Task: estimate the r²SCAN result for Al1 In2 N7 Sc4 (I4mm).
Answer: calculated lowest direct band-gap energy E_dir 0.618 eV

Task: estimate the HSEsol result for Fe1 Lu1 N1 O1 (P4/mmm).
Answer: magnetic moment 1.00 Bohr magnetons per atom

Q: What does GGA-PBEsol give for Au2 Bi1 Sn1 (Pmmn)?
A: The average volume per atom is 23.7 Å³/atom.

Q: What does GGA-PBEsol give for cubic double perovskite strontium aluminum niobate (+1.5% biaxial strain in the (111) plane)?
A: The calculated band-gap energy is 2.92 eV.

Q: What does MACE-MPA-0 (machine-learned potential) give for Ca2 Hf1 Nb1 Se6 (P4/mmm)?
A: The lowest zone-centre optic mode frequency (negative when imaginary) is -99.33 cm^-1.

Task: estimate the PET-OMat-S (machine-learned potential) result for CuMnO2 (P-1).
Answer: average volume per atom 12.1 Å³/atom
Measurements on CuMnO2 (C2/m) find a volume of 11.38 Å³/atom (diffraction).

Task: estimate the GGA-PBEsol result for Ba1 Li2 Nb2 O7 (I4/mmm).
Answer: hole conductivity effective mass (directional harmonic mean) 1.489 m0

Task: estimate the SevenNet-l3i5+D3(BJ) (machine-learned potential) result for LaGeO2Br (I4mm).
Answer: average volume per atom 19.5 Å³/atom

Q: What does LDA give for Cl1 Co2 I5 (Amm2) (remark: doubtful: the gap is so narrow that the bands may be inverted)?
A: The hole conductivity effective mass (directional harmonic mean) is 3.720 m0.

Task: estimate the r²SCAN result for CaRh3Si2 (P6/mmm).
Answer: N(E) within ~0.2 eV of EF 0.277 states/eV per atom

Q: What does r²SCAN give for KAlO2 (Pbca) (+1.6% biaxial strain in the (001) plane)?
A: The length of lattice vector a is 5.505 Å, the b-axis lattice constant is 11.06 Å, the unit-cell edge length c is 15.25 Å, the mass density is 2.806 g/cm³, the average distance from each atom to its closest neighbor is 2.006 Å and the minimum first-shell distance around O is 1.758 Å.
As measured, KAlO2 (Pbca) has a = 5.439, b = 10.924, c = 15.456 Å (300 K, diffraction, on the paper's own axes).

Q: What does HSE06+D3 give for C4 F6 (R-3m)?
A: The mass density is 1.935 g/cm³, the average distance from each atom to its closest neighbor is 1.312 Å, the minimum first-shell distance around F is 1.342 Å and the distance from F to its farthest first-shell neighbor is 1.342 Å.

Task: estimate the HSE06+D3(BJ) result for Se3 Sn4 Ta4 Te1 (I4mm) (-2% biaxial strain in the (001) plane).
Answer: N(E) within ~0.4 eV of EF 0.487 states/eV per atom and average in-plane normal stress (+ tensile, − compressive) -0.986 GPa

Task: estimate the PBEsol+DMFT result for Hf1 Nb2 O8 Ta1 (C2/m).
Answer: long-time d-shell moment in the paramagnet (maximum over sites) 0.394 μB, largest equal-time local magnetic moment of any d shell 1.518 μB and quasiparticle mass enhancement 1/Z 1.320

Task: estimate the SevenNet-0 (machine-learned potential) result for Mg3Hg2SeTe4 (R3m).
Answer: Hill shear modulus 11.47 GPa, Young's modulus (Voigt–Reuss–Hill average) 31.13 GPa, C11 53.06 GPa, C12 28.53 GPa, C13 25.94 GPa and C33 60.14 GPa

Q: What does rigid-ion Morse (force field) give for Ba3 Ge2 O8 Sr1 (Amm2) (+1.5% shear strain between [100] and [010])?
A: The E_strain is 0.353 meV atom⁻¹ and the shear stress τ is 0.532 GPa.